Simulation summary

1. BaPb$_{2}$F$_{6}$ (Immm), at 10 GPa: r2SCAN0 computed direct band gap 7.172 eV
2. B3 beryllium telluride: HSE computed direct band gap 4.502 eV [measured: smallest direct gap 4.1 eV (zinc blende, 300 K, optical reflection)]
3. germanium(II) selenide (I4/m): r²SCAN computed direct band gap 1.319 eV [measured: GeSe (Pnma): smallest direct gap 1.15 eV (single crystal, room-temperature absorption)]
4. SnSc$_{2}$Se$_{4}$ (R$\bar{3}$m): evGW@r2SCAN computed direct band gap 2.136 eV
5. CdAlSbTe (R3m): M08-HX computed direct band gap 4.047 eV
6. KZrAsO$_{5}$ (C2/c): DD-RSH-CAM computed direct band gap 7.018 eV
7. Zn$_{2}$SnSiAs$_{4}$ (I$\bar{4}$2m), +1.6% biaxial strain in the (001) plane, other dimensions held: HSE computed direct band gap 0.573 eV, energy relative to the unstrained structure 5.659 meV atom⁻¹, mean in-plane stress (negative in compression) 2.331 GPa
8. BaMgAsBr (P4/nmm): DD-RSH-CAM computed direct band gap 2.268 eV
9. RbBrCl2 (R-3m): HISS computed direct band gap 4.741 eV, hole effective mass (harmonic mean over directions) 2.153 m0, modulus of rigidity (Hill average) 4.63 GPa, Hill-averaged Young's modulus 12.21 GPa, C11 16.18 GPa, C12 9.68 GPa
10. ScAl$_{2}$N$_{3}$ (P$\bar{6}$m2), -0.75% uniaxial strain along [1-100]: DSH computed direct band gap 4.064 eV
11. scheelite-type calcium molybdenum oxide (I4$_{1}$/a), +1% biaxial strain in the (110) plane, other dimensions held: HSE computed direct band gap 5.065 eV, energy relative to the unstrained structure 1.400 meV atom⁻¹, mean in-plane stress (negative in compression) 1.675 GPa [measured: unstrained CaMoO4 (tetragonal scheelite, I41/a): band gap 3.79 eV (powder, UV-vis diffuse reflectance)]
12. In$_{4}$AlP$_{3}$Sb$_{2}$ (Imm2): GGA-PBEsol (remark: doubtful: the gap is so narrow that the bands may be crossed or inverted) computed direct band gap 0.047 eV
13. InSiCN (P3m1): sX-LDA computed direct band gap 2.210 eV
14. GaAl2PAs2 (P3m1), -1.2% biaxial strain in the (0001) plane: ωB97X computed direct band gap 6.940 eV, energy relative to the unstrained structure 4.673 meV atom⁻¹, mean in-plane stress (negative in compression) -2.525 GPa
15. RbCsIn$_{2}$Se$_{4}$ (P$\bar{6}$m2): HSE computed direct band gap 2.096 eV
16. chalcopyrite beryllium silicon nitride, +2% biaxial strain in the (110) plane, other dimensions held: HSE computed direct band gap 4.894 eV
17. Zn3WN4 (I-42m), -3% biaxial strain in the (100) plane, other dimensions held: HSE computed direct band gap 3.544 eV
18. LaInAl2N4 (I-4): DD-r2SCANH computed direct band gap 2.512 eV
19. KNa$_{2}$POS$_{3}$ (Cm), +3% biaxial strain in the (001) plane: HSE computed direct band gap 4.343 eV
20. dicesium oxide (P$\bar{3}$m1): PBE0 computed direct band gap 3.365 eV [measured: Cs2O (R-3m): smallest direct gap 2.2 eV (powder, 4.2 K, optical absorption)]
21. RbLi2SbBr6 (No. 148), +1.6% biaxial strain in the (0001) plane: r²SCAN computed direct band gap 3.266 eV
22. zinc-blende BeSe (F-43m), +3% biaxial strain in the (001) plane, other dimensions held: HSE computed direct band gap 4.815 eV [measured: unstrained BeSe (zincblende, F-43m): smallest direct gap 5.5 eV (direct gap at zone centre)]
23. Cs$_{3}$NaMoWO$_{8}$ (P3m1), +0.5% biaxial strain in the (0001) plane: optB88-vdW computed direct band gap 4.686 eV
24. gallium orthoniobate (F$\bar{4}$3m), +0.75% uniaxial strain along [110]: HSE computed direct band gap 6.564 eV
25. Pb$_{2}$Cd$_{2}$S$_{3}$Te (Pm): LDA computed direct band gap 1.030 eV
26. In$_{2}$ScAl$_{2}$N$_{5}$ (R3m), on the lattice of In2GaAl2N5: HSE computed direct band gap 2.376 eV
27. Si$_{2}$CGe (I$\bar{4}$2d), -0.75% biaxial strain in the (001) plane: HSE computed direct band gap 1.253 eV
28. aluminum orthoniobate (I4$_{1}$md), on the lattice of GaNbO4: HSE computed direct band gap 3.590 eV
29. α-Al$_{4}$SiC$_{4}$, +0.75% uniaxial strain along [11-20]: LC-ωPBE computed direct band gap 7.558 eV [measured: unstrained Al4SiC4 (hexagonal wurtzite-type Al4SiC4, P63mc): smallest direct gap 3.2 eV (phase modulated spectroscopic ellipsometry)]
30. RbCsSc$_{2}$Se$_{4}$ (P$\bar{6}$m2): GW (G₀W₀@PBEsol) computed direct band gap 3.377 eV
31. BaHfSb$_{2}$O$_{8}$ (C2/m), on the lattice of BaHfAs2O8: GW (G₀W₀@r2SCAN) computed direct band gap 4.703 eV
32. GaAl$_{2}$BP$_{4}$ (R3m), -2.4% biaxial strain in the (0001) plane: M05-2X computed direct band gap 4.344 eV